{"compound": "MnS", "space_group": "R-3m, rhombohedral", "system": "Se_{S} defect, 1 in 14", "method": "GGA-PBEsol", "lattice parameter along the a axis [angstrom]": 3.587, "lattice constant c [angstrom]": 8.684, "⟨d⟩ from the doped site to its 6 NNs [angstrom]": 2.625, "relative change in mean atomic volume [%]": 1.000}
{"compound": "(11-20) ordered AlP0.5As0.5 surface", "space_group": "R3m, rhombohedral", "system": "7.9 Å film", "method": "r²SCAN", "electron affinity (EA) [eV]": 4.29}
{"compound": "GaP", "space_group": "I-4m2, tetragonal", "system": "Sn_{Ga} defect, under +2.4% of biaxial strain in the (001) plane, 12.5% Sn", "method": "GGA-PBE", "lattice parameter along the a axis [angstrom]": 3.985, "lattice constant c [angstrom]": 5.490, "⟨d⟩ from the doped site to its 4 NNs [angstrom]": 2.556, "relative change in mean atomic volume [%]": 1.809}
{"compound": "HfTiVMoO8", "space_group": "P2", "method": "GGA-PBE", "remark": "doubtful: the cell and its end members may not have kept one structure", "mixing enthalpy with respect to P2 HfTiV2O8 and P2 HfTiMo2O8 [meV atom⁻¹]": -18.42}
{"compound": "ordered SnS0.5Se1.5", "space_group": "Pm, monoclinic", "system": "free-standing 2D crystal, 2 layers", "method": "HSE06@PBE", "calculated E_g (direct) [eV]": 1.463}
{"compound": "(100) ordered Mg0.8Zn0.2O surface", "space_group": "C2/m, monoclinic", "system": "8.6 Å film", "method": "r²SCAN", "IP [eV]": 4.46}
{"compound": "MoP", "space_group": "P3m1, trigonal", "system": "neutral P_{Mo} defect, under +2.4% of biaxial strain in the (0001) plane, 36-atom cell, P-rich", "method": "MACE-MPA-0 (machine-learned potential)", "defect formation enthalpy ΔH_f [eV]": 2.17}
{"compound": "Ba2FeTaO6", "space_group": "P4/mmm, tetragonal", "system": "N_{O} defect (next to 1 Ta), 16.7% N", "method": "GGA-PBEsol", "remark": "doubtful: the average over energy may be far from the value at the Fermi level itself, and can even change the other way", "density of states N(E) averaged over approximately E_F ± 0.4 eV [states/eV per atom]": 0.183, "DOS spin polarization near E_F [%]": 15.12}
{"compound": "(10-10) HfMoP surface", "space_group": "P-62m, hexagonal", "system": "17.8 Å film", "method": "GGA-PBEsol", "workfunction [eV]": 3.98}
{"compound": "W", "system": "(001) thin film, about 14 Å thick", "method": "DFT-LDA", "lattice parameter along the a axis [angstrom]": 3.143, "mean distance to the closest neighbouring atom [angstrom]": 2.665, "geometric thickness (center to center of the outermost atoms) [angstrom]": 12.16}
{"compound": "(11-20) TiP surface", "space_group": "P63/mmc, hexagonal", "system": "6.9 Å film", "method": "DFT-LDA", "remark": "doubtful: it includes the strain energy of another functional's geometry", "γ_surf [J m-2]": 2.07}
{"compound": "pyrite CuS2", "system": "neutral V_{S} defect, 24-atom cell", "method": "GGA-PBE", "density of states N(E) averaged over approximately E_F ± 0.4 eV [states/eV per atom]": 0.536}
{"compound": "MoFe2B4", "space_group": "Immm, orthorhombic", "system": "neutral V_{B} defect (5-fold site), 35-atom cell, from the pure elements", "method": "GGA-PBEsol", "defect formation enthalpy ΔH_f [eV]": 0.93}
{"compound": "SnGeS3Se", "space_group": "P1, triclinic", "method": "PET-MAD-S 1.6 (machine-learned potential)", "mixing enthalpy with respect to C2 Sn2S3Se and C2 Ge2S3Se [meV atom⁻¹]": -3.311}
{"compound": "orthorhombic GeSe", "system": "free-standing 2D crystal, 1 layer", "method": "rev-vdW-DF2", "electron affinity (EA) [eV]": 3.54, "measured": "GeSe (Pnma): electron affinity 4.27 eV (ionisation energy less the band gap)"}
{"compound": "Sc5N4P", "space_group": "R-3m, rhombohedral", "system": "S_{N} defect (site 1 of 2), 1 in 16", "method": "MACE-MPA-0 (machine-learned potential)", "substitution energy [eV]": 0.93}
{"compound": "C15 CaNi2", "system": "Cd_{Ca} defect, 1 in 8", "method": "GGA-PBEsol", "lattice parameter along the a axis [angstrom]": 7.032, "⟨d⟩ from the doped site to its 16 NNs [angstrom]": 2.902, "relative change in mean atomic volume [%]": -1.598}
{"compound": "GeTe3S", "space_group": "Cm, monoclinic", "system": "free-standing 2D crystal, 2 layers", "method": "rev-vdW-DF2", "mean distance to the closest neighbouring atom [angstrom]": 2.720, "geometric thickness (center to center of the outermost atoms) [angstrom]": 20.46, "mean interlayer spacing ⟨d⟩ [angstrom]": 11.38}
{"compound": "wurtzite AlSb", "method": "CHGNet 0.3.0 (machine-learned potential)", "V/N [Å3/atom]": 30.0, "measured": "AlSb (F-43m): volume 28.86 Å³/atom (diffraction)"}
{"compound": "Mg3AsP", "space_group": "Cmme, orthorhombic", "method": "rSCAN", "hole eff. mass (directional harmonic avg.) [m_e]": 0.534}
{"compound": "TiTaMo6", "space_group": "P4/mmm, tetragonal", "system": "Zr_{Ti} defect, 1 in 4", "method": "MS2", "density of states N(E) averaged over approximately E_F ± 0.4 eV [states/eV per atom]": 0.629}
{"compound": "RhGe", "system": "(001) thin film, about 10 Å thick", "method": "rSCAN", "density of states N(E) averaged over approximately E_F ± 0.2 eV [states/eV per atom]": 0.534}
{"compound": "InGa2AlO6", "space_group": "R3", "system": "neutral In vacancy, 40-atom cell", "method": "GGA-PBE", "net μ_spin per cell [Bohr magnetons]": 3, "maximum local spin moment [Bohr magnetons]": 0.452}
{"compound": "(100) RuNiGeSi surface", "space_group": "P21, monoclinic", "system": "4.7 Å film", "method": "r²SCAN", "workfunction [eV]": 4.40}
{"compound": "(001) tetragonal rutile SnO2 surface", "system": "6.4 Å film", "method": "revTPSS", "IP [eV]": 6.92, "measured": "SnO2 (rutile, P42/mnm): ionisation energy 8.5 eV"}
{"compound": "zinc-blende AlAs", "space_group": "F-43m", "system": "(110) surface, 4.1 Å film", "method": "PBE+D3(BJ)", "IP [eV]": 5.56, "measured": "AlAs (F-43m): ionisation energy 6 eV"}
{"compound": "ThCr2Si2-type SrCo2P2", "space_group": "I4/mmm", "system": "(101) surface, 3.5 Å film", "method": "GGA-PBEsol", "magnetic moment [μ_B/atom]": 0.34}
{"compound": "Pb3ZrTi2O9", "space_group": "Pmm2, orthorhombic", "system": "Cu_{Pb} defect (site 2 of 2), 1 in 6", "method": "DFT-LDA", "remark": "doubtful: the run may have ended in a false, metastable or unconverged electronic or spin state", "net μ_spin per cell [Bohr magnetons]": 0.000, "maximum local spin moment [Bohr magnetons]": 0.000}
{"compound": "AuTlI4", "space_group": "P21/c, monoclinic", "system": "free-standing 2D crystal, 2 layers", "method": "HSE06@PBE", "calculated energy band gap [eV]": 0.90}
{"compound": "Sb4AsPS4", "space_group": "Cm, monoclinic", "method": "GGA-PBEsol", "mixing enthalpy with respect to C2/m Sb2AsS2 and C2/m Sb2PS2 [meV atom⁻¹]": 4.417}
{"compound": "monoclinic NaNiO2", "method": "GGA-PBE", "lattice parameter along the a axis [angstrom]": 5.468, "lattice constant b [angstrom]": 2.863, "lattice constant c [angstrom]": 5.616, "measured": "a = 5.321, b = 2.844, c = 5.582 Å (powder diffraction, on the paper's own axes)"}
{"compound": "TaSe2", "space_group": "P63/mmc, hexagonal", "method": "PBE+D3(BJ)", "ΔH_f [eV atom⁻¹]": -0.80}